DFT results

- Cs2ZnCl3F2 in Amm2: MS-B86bl mean density of states in a window of roughly ±0.4 eV centred on EF 1.313 states/eV per atom
- BaCa3Sn8 in R32: r2SCAN mean density of states in a window of roughly ±0.4 eV centred on EF 0.229 states/eV per atom
- Zr2CrMnFe2 in C2/m: r2SCAN (remark: doubtful) mean density of states in a window of roughly ±0.4 eV centred on EF 0.866 states/eV per atom, spin polarisation near the Fermi level 6.95 %, maximum zone-centre phonon frequency ω_max of the modelled cell 324.0 cm^-1, maximum atom-resolved spin moment 3.050 μB, energy of mixing ΔE_mix (reference states: Zr2CrMn3 and Zr2CrFe3, both in space group R-3m) -4.342 meV atom⁻¹
- BaHfP2 in C2/m: HSE06 mean density of states in a window of roughly ±0.4 eV centred on EF 0.100 states/eV per atom, maximum zone-centre phonon frequency ω_max of the modelled cell 321.4 cm^-1
- TaNb2Au6In3 in Cmmm: optB88-vdW mean density of states in a window of roughly ±0.4 eV centred on EF 0.469 states/eV per atom
- Hf3Ti3Mo2Ga4 in C2/m: r2SCAN+SOC mean density of states in a window of roughly ±0.4 eV centred on EF 0.447 states/eV per atom, energy of mixing ΔE_mix (reference states: Ti3MoGa2 and Hf3MoGa2, both in space group Cmmm) 29.25 meV atom⁻¹
- SbAsTe3 in C2/m: LDA mean density of states in a window of roughly ±0.4 eV centred on EF 0.177 states/eV per atom
- SnMo3S6Te2 in P3m1: rVV10 mean density of states in a window of roughly ±0.4 eV centred on EF 0.149 states/eV per atom
- LaNi2PN in Cmcm: HSE06 mean density of states in a window of roughly ±0.4 eV centred on EF 0.394 states/eV per atom
- LaNiO3 in Imma: MS-PBEl mean density of states in a window of roughly ±0.4 eV centred on EF 0.262 states/eV per atom
- AlB2-type NbB2 in P6/mmm: PBEsol+SOC mean density of states in a window of roughly ±0.4 eV centred on EF 0.347 states/eV per atom
- Ca6Ni3Pd2Rh in Immm: LDA mean density of states in a window of roughly ±0.4 eV centred on EF 0.476 states/eV per atom, energy of mixing ΔE_mix (reference states: Ca2NiPd and Ca2NiRh, both in space group Fm-3m) 3.557 meV atom⁻¹
- La3Y3InGa2Ge3 in C2, (001) biaxial strain, ε = +1.5%: HSE06 mean density of states in a window of roughly ±0.4 eV centred on EF 0.581 states/eV per atom, total energy per atom referenced to zero strain 5.311 meV atom⁻¹, mean in-plane stress (negative in compression) 2.073 GPa
- V3Ta2TiC6 in P4mm: HSE06 mean density of states in a window of roughly ±0.4 eV centred on EF 0.344 states/eV per atom
- VMo2N3 in R32: r2SCAN mean density of states in a window of roughly ±0.4 eV centred on EF 0.520 states/eV per atom, Hill-averaged shear modulus GH 220.7 GPa, E_VRH 551.4 GPa, maximum zone-centre phonon frequency ω_max of the modelled cell 601.6 cm^-1, energy of mixing ΔE_mix (reference states: MoN and VN, both in space group P-6m2) -26.92 meV atom⁻¹, polycrystalline Poisson's ratio ν (Hill average) 0.249
- ZrPd2Zn3 in P4mm: r2SCAN+D3(BJ)+SOC mean density of states in a window of roughly ±0.4 eV centred on EF 0.556 states/eV per atom
- Sc4CuRuAg4 in Cmmm: r2SCAN mean density of states in a window of roughly ±0.4 eV centred on EF 0.537 states/eV per atom, Hill-averaged shear modulus GH 37.49 GPa, E_VRH 100.7 GPa, maximum zone-centre phonon frequency ω_max of the modelled cell 256.0 cm^-1, polycrystalline Poisson's ratio ν (Hill average) 0.343, longitudinal wave speed cL in a polycrystal 4.661 km/s
- Pd3TeS5 in Cm: LAK mean density of states in a window of roughly ±0.4 eV centred on EF 0.281 states/eV per atom
- CuNb2S5O in P1: PBEsol+SOC mean density of states in a window of roughly ±0.4 eV centred on EF 0.290 states/eV per atom
- Ga3Al3N5As in P3m1: rSCAN mean density of states in a window of roughly ±0.4 eV centred on EF 0.092 states/eV per atom
- Ge4S2Se5Te in P3m1: LDA mean density of states in a window of roughly ±0.4 eV centred on EF 0.359 states/eV per atom
- Ba2SrZn in Cmm2: r2SCAN mean density of states in a window of roughly ±0.4 eV centred on EF 1.126 states/eV per atom
- Ta2WPtSe8 in P3m1: rVV10 mean density of states in a window of roughly ±0.4 eV centred on EF 0.564 states/eV per atom, Hill-averaged shear modulus GH 21.44 GPa, E_VRH 55.20 GPa, C11 126.7 GPa, C12 39.35 GPa, C13 14.28 GPa
- AlB2-type CrB2 in P6/mmm: TM mean density of states in a window of roughly ±0.4 eV centred on EF 0.572 states/eV per atom, spin polarisation near the Fermi level 43.76 %, maximum atom-resolved spin moment 1.557 μB [experiment: ordered moment 0.5 μB (hexagonal C32 (AlB2-type), single crystal, for Cr, neutron scattering)]